DFT results

Formula; Space group; System; Theory; Remark; Volume [Å3/atom]; measured
Sr4Te3; R-3m, no. 166; -2% uniaxial strain along [11-20]; r2SCAN; -; 41.1; -
ordered PbBeS0.5Se1.5; P3m1, no. 156; -; PBEsol; -; 24.1; -
Ni2B; I4/mcm; +1.2% uniaxial strain along [001]; PET-OMAD-S (machine-learned potential); -; 8.5; unstrained Ni2B (I4/mcm): volume = 8.82 Å³/atom (diffraction)
LiNbO3-type MgSiO3; -; at 6 GPa; PBEsol; -; 8.2; MgSiO3 (Pbca) at ambient pressure: volume = 10.41 Å³/atom (diffraction)
Cu2SnTe3; Imm2, no. 44; -; PET-OMat-S (machine-learned potential); -; 29.4; -
NbMo2; Cmcm, no. 63; at 2 GPa; TM; -; 16.1; -
ordered In0.25Ga0.75As0.5Sb0.5; Amm2, no. 38; at 8 GPa; PET-OMAD-S (machine-learned potential); -; 24.0; -
Y6Si3Te2S; C2/m, no. 12; -; MACE-MPA-0 (machine-learned potential); -; 25.8; -
δ′-NbN; P63/mmc; +1.6% uniaxial strain along [0001]; BEEF-vdW; -; 10.9; unstrained NbN (P63/mmc): volume = 10.55 Å³/atom (diffraction)
FeGeO3; Pmma, no. 51; -; rVV10; doubtful: two programs disagree under rVV10; 12.0; FeGeO3 (C2/c): volume = 11.36 Å³/atom (diffraction)
ordered ScSe0.5Te0.5; R-3m, no. 166; -; PBEsol; -; 22.0; -
BaSnF6; Fm-3m, no. 225; -1.6% biaxial strain in the (001) plane; PET-MAD-S 1.6 (machine-learned potential); -; 23.3; -
IrPb; Cmcm, no. 63; -; rev-vdW-DF2; -; 22.1; IrPb (P63/mmc): volume = 19.21 Å³/atom (diffraction)
NbNi2Al; P4/mmm; -; r2SCAN; -; 12.8; -
3R-WS2; R3m; +2.4% uniaxial strain along [11-20]; rev-vdW-DF2; -; 18.2; unstrained WS2 (R3m): volume = 17.74 Å³/atom (diffraction)
HfAg2Au; I4/mmm, no. 139; -; HSEsol; -; 17.5; -
Ga2TaSbO8; Cmmm; -; PBEsol; -; 10.9; -
MgZrPtAg; F-43m, no. 216; -; mBEEF; -; 17.7; -
Li2CdSiSe4; I-42m, no. 121; -; PBEsol; -; 23.4; -
PtGaGe; F-43m, no. 216; -; AM05; -; 17.5; -
RbLuS2; P63/mmc, no. 194; -; PET-OMat-S (machine-learned potential); -; 26.4; RbLuS2 (R-3m): volume = 26.25 Å³/atom (293 K, diffraction)
SrFe2O6; P-31m, no. 162; -; OFR2; not the ground state; 12.3; -
TaNbP2; Pmm2; +0.75% biaxial strain in the (010) plane; HSE12s; -; 15.7; -
A15 Nb3Si; Pm-3n; -; mBEEF; -; 16.2; Nb3Si (Pm-3m): volume = 18.79 Å³/atom (diffraction)
Mo6GaSb; Pm-3, no. 200; -; LAK; -; 16.4; -
CaLaRu2Sn2; P4mm, no. 99; -; r2SCAN-L; -; 24.6; -
ordered In0.4Ga0.6P0.4As0.6; Imm2, no. 44; +2% biaxial strain in the (001) plane; HSE06; -; 24.5; -
Hf2PdN; R-3m; -; LDA; -; 14.5; -
Sb4Al4NAs7; R3m; -; r2SCAN; -; 25.7; -
MnS; I-4m2; -; r2SCAN; -; 21.3; MnS (F-43m): volume = 21.95 Å³/atom (diffraction)
Mo2RhPt; Pmmm, no. 47; -; PET-OMat-S (machine-learned potential); -; 15.1; -
Li2TlPO4; I-42m; -0.5% uniaxial strain along [100]; r2SCAN; -; 12.5; -